Simulation summary

When orthorhombic hafnium germanate in Pmmn is calculated with HSE06@PBE, the calculated min. direct gap is 3.192 eV.
We ran mBJ on tetragonal RbCuMnS2 in I-4m2 (ε_biax = -1.5% in the (001) plane) and found that its max. atomic spin moment ms is 4.275 μB.
When monoclinic hafnium(IV) oxide in P2_1/c is calculated with GGA-PBE, the bulk modulus B0 is 204 GPa. In experiments on it, the bulk modulus is 195 GPa (X-ray diffraction under pressure).
When monoclinic Pt2SSe2Te in Pm (ε_biax = -3.6% in the (100) plane) is calculated with WC, the density of states N(E) averaged over approximately EF ± 0.2 eV is 0.273 states/eV per atom.
When tetragonal CrAuZn2 in P4/mmm is calculated with LDA (VWN) (remark: not the ground state), the density of states N(E) averaged over approximately EF ± 0.2 eV is 0.532 states/eV per atom, the ⟨vF⟩ is 3.661 10⁵ m/s, the spin polarisation of the electronic states near the Fermi level is -33.73 % and the max. atomic spin moment ms is 2.894 μB.
We ran GGA-PBE on a two-dimensional (2D) nanosheet of hafnium(IV) sulfide (fixed HfSe2 cell) and found that its electron affinity is 4.96 eV.
When rhombohedral ordered Ge0.7Si0.3 in R3m ([11-20] axis strained uniaxially by -1%) is calculated with PET-OMAD-S (machine-learned potential), the atomic volume is 21.7 Å³/atom.
When SnMoS4 in P-6m2 is calculated with vdW-DF-C09, the atomic volume is 19.5 Å³/atom.